DFT results

| Formula | Symmetry | Case | experimental value | Method | Remark | Calculated bandgap energy [eV] |
|---|---|---|---|---|---|---|
| BiI3 | - | sheet | - | HSE06+D3(BJ) | - | 3.28 |
| LiNa5S6 | Amm2 | ε_biax = +0.8% in the (010) plane | - | HSE06@PBE | - | 1.68 |
| CuPt-ordered In0.5Ga0.5As | R3m | - | In0.5Ga0.5As (alloy): band gap = 0.8 eV (polycrystal, 100 K, direct, n = 5e16 to 2.5e18 cm-3, photoconductivity) | revPBE+D3(BJ) | - | 0.00 |
| SnS2 | - | two-dimensional (2D) nanosheet, biaxially strained in plane by +1% | - | HSEsol | - | 2.38 |
| AlCo | P213 | ε_biax = +3.6% in the (111) plane | unstrained AlCo (Pm-3m): band gap = 0 eV (metallic, no gap) | r²SCAN | - | 0.00 |
| MnNbP2 | P-3m1 | - | - | r²SCAN | - | 0.00 |
| 3C-GaP | - | ε_biax = -2% in the (110) plane | unstrained GaP (F-43m): band gap = 2.2 eV (surface-barrier photoresponse) | LDA | - | 1.05 |
| PbBr2 | Cmce | +1% biaxial strain in (001), no Poisson relaxation | unstrained PbBr2 (Pnma): band gap = 4.1 eV (8 K, two-photon excitation spectroscopy) | HSE06 | - | 3.21 |
| 6H-ZnSe | P63mc | +3% uniaxial strain along [1-100], other dimensions held | ZnSe (F-43m): band gap = 2.7 eV (p-type) | HSE06+D3(BJ) | - | 2.36 |
| AlGaIn2S6 | R3 | - | - | HSE06@PBE | - | 1.88 |
| TcO2 | P42/mnm | - | - | PBEsol | - | 0.00 |
| BaPbPI | Pmm2 | - | - | HSE06@PBE | - | 0.55 |
| AgGaO2 | I-42d | - | AgGaO2 (α, delafossite, R-3m): band gap = 2.38 eV | LDA | - | 0.00 |
| BiSbO4 | Cmmm | ε_biax = +1.6% in the (001) plane | - | HSE06@PBE | - | 1.90 |
| CSi3O8 | P3m1 | - | - | PBE | - | 5.09 |
| HfLa2GeO7 | Cm | P = 5 GPa | - | r2SCAN+rVV10 | - | 3.43 |
| Na2FBr | R-3m | fixed Na2FCl cell | - | r²SCAN | - | 3.83 |
| HfZrO4 | P21 | - | - | PBE0@PBE | - | 6.42 |
| AsTaO4 | Cmmm | - | - | PBE | - | 0.99 |
| B2 PtTi | Pm-3m | - | - | LDA | - | 0.00 |
| chalcopyrite GaCuSe2 | - | - | band gap = 1.68 eV (chalcopyrite, 300 K) | WC | doubtful: the gap is so narrow that the bands may be crossed or inverted | 0.07 |
| Ge2BiGaS5 | P3m1 | - | - | GW (G₀W₀@PBE) | - | 0.66 |
| ordered Ga0.5Al0.5N | P3m1 | ε_biax = +1.5% in the (11-20) plane | - | GW (G₀W₀@PBE) | - | 3.75 |
| ordered Sn0.5Ge0.5O2 | Cmmm | - | - | LDA | - | 1.23 |
| MgGeN2 | Pna21 | on the lattice of MgSiN2 | MgGeN2 (Pna21): band gap = 4.28 eV (film, optical transmittance) | HSE06@PBE | - | 4.90 |
| WMoO6 | P4cc | -1.5% biaxial strain in the (001) plane | - | mBJ | - | 1.79 |
| ZrPbO3 | Pbam | - | - | r²SCAN | - | 3.24 |
| zincblende BeSe | F-43m | - | band gap = 4.2 eV | HSE06@PBE | - | 3.44 |
| SnZn2SiO6 | R3 | [0001], [1-100] shear strain component = +2.25% | - | PBE0@PBE | - | 4.35 |
| Sc2YLuO6 | R32 | - | - | PBEsol | - | 3.48 |
| PdAu | R-3m | +3.6% biaxial strain in the (10-10) plane, other dimensions held | - | revPBE | - | 0.00 |
| W2C | Pbcn | uniaxial [001] strain of +1.6% | unstrained W2C (orthorhombic, Pbcn): band gap = 0 eV (metallic, no gap) | LDA | - | 0.00 |